Computed values

compound & symmetry & case & functional & remark & calculated electronic band gap [eV] & expt. \\
\hline
B20 RuGe & P2$_{1}$3 & - & r²SCAN & - & 0.18 & band gap = 0.15 eV (B20 cubic, ceramic, electrical resistivity) \\
chalcopyrite AgInS$_{2}$ & I-42d & - & revPBE+D3 & - & 0.50 & band gap = 1.9 eV (chalcopyrite, 298 K, low-temperature form) \\
half-Heusler LaPdBi & - & - & revPBE & - & 0.17 & band gap = 0.05 eV (polycrystal, thermal activation of resistivity above room temperature) \\
CsCdAuS$_{2}$ & Cmme & lattice parameters and atomic positions from r2SCAN+rVV10 & evGW0 & - & 3.82 & CsCdAuS2 (phase not stated): band gap = 3.0 eV \\
cubic ScF$_{3}$ & - & - & HSE06+D3 & - & 8.85 & - \\
DyVO4 & I41/amd & on the r2SCAN structure & r²SCAN0 & 4f levels left out & 5.54 & band gap = 3.65 eV (powder, diffuse reflectance) \\
LiN3 & C2/m & - & MS2 & - & 3.98 & - \\
half-Heusler TiPtSn & - & - & r²SCANh & - & 1.48 & - \\
Mn$_{2}$SiO$_{4}$ olivine & - & - & PBE & - & 1.41 & - \\
zircon-type YPO$_{4}$ & - & - & RPBE & - & 5.86 & optical gap = 8.55 eV (powder, 7 K, exciton peak in VUV luminescence excitation spectrum) \\
CuB2O4 & I-42d & - & HSEsol & - & 3.69 & optical gap = 3.8 eV (onset of charge-transfer absorption; weaker crystal-field absorption at 1.35-2.5 eV) \\
CsGeB$_{3}$O$_{7}$ & Pna2$_{1}$ & r²SCAN-relaxed geometry & HISS & - & 7.76 & band gap = 5.76 eV \\
Cs2AgBiCl6 double perovskite & Fm-3m & - & r²SCAN0 & - & 3.83 & optical gap = 2.61 eV (UV-vis absorption) \\
monoclinic Sr$_{2}$CaWO$_{6}$ & - & r²SCAN-relaxed geometry & QSGW with the vertex & - & 6.04 & optical gap = 3.6 eV (at room temperature, from the onset of optical absorption) \\
K$_{3}$CdB$_{5}$O$_{10}$ & P2$_{1}$/c & r²SCAN-relaxed geometry & HSE06 & - & 5.66 & - \\
Fe2B2O5 & P-1 & - & PBE0 & - & 4.28 & band gap = 3.6 eV (absorption edge from diffuse reflectance) \\
CsCl-type NH$_{4}$Cl & P-43m & - & LDA & - & 5.30 & - \\
LuCd$_{4}$O(BO$_{3}$)$_{3}$ & Cm & - & PBE & - & 1.96 & - \\
Li$_{2}$O & Fm-3m & r²SCAN-relaxed geometry & TASK & - & 7.36 & band gap = 8.0 eV \\
cubic Tl$_{2}$Cd$_{2}$(SO$_{4}$)$_{3}$ & - & - & r²SCAN0 & - & 7.08 & - \\
LaVI$_{5}$O$_{16}$ & P2$_{1}$/c & r²SCAN-relaxed geometry & r²SCANh & - & 2.89 & - \\
orthorhombic Bi$_{2}$S$_{3}$ & - & lattice parameters and atomic positions from r2SCAN+rVV10 & LC-ωPBE & - & 6.14 & band gap = 1.3 eV (298 K) \\
sapphire (Al$_{2}$O$_{3}$) & - & - & PBE+D3 & - & 6.08 & band gap = 8.8 eV (α (sapphire)) \\
ZnSb$_{2}$O$_{6}$ & P4$_{2}$/mnm & r²SCAN-relaxed geometry & DD-r²SCANH with spin-orbit coupling & - & 3.83 & band gap = 3.31 eV (single crystal, 295 K, UV-vis absorption edge) \\
CoP$_{2}$ & P2$_{1}$/c & r²SCAN-relaxed geometry & HSE06 & - & 0.77 & band gap = 0.34 eV (powder, temperature dependence of resistivity) \\
cubic perovskite CaTiO$_{3}$ & - & - & r²SCAN0 & - & 4.53 & CaTiO3 (orthorhombic perovskite, Pnma): band gap = 3.46 eV \\
Th$_{2}$S$_{3}$ & Pnma & - & PBE0 & - & 0.24 & - \\
PbSiO$_{3}$ & P2/c & - & vdW-DF3-opt2 & - & 2.99 & - \\
Li$_{2}$In$_{2}$GeSe$_{6}$ & Cc & - & AM05 & - & 1.22 & band gap = 2.3 eV \\
NaAsSe2 & Pbca & on the r2SCAN+rVV10 structure & B3LYP & - & 2.09 & NaAsSe2 (gamma, monoclinic Pc): band gap = 1.87 eV (powder, 300 K, diffuse reflectance) \\
perovskite KZnF$_{3}$ & Pm-3m & - & r²SCAN0 & - & 7.71 & - \\
AlCl3 & C2/m & - & vdW-DF3-opt2 & - & 4.95 & - \\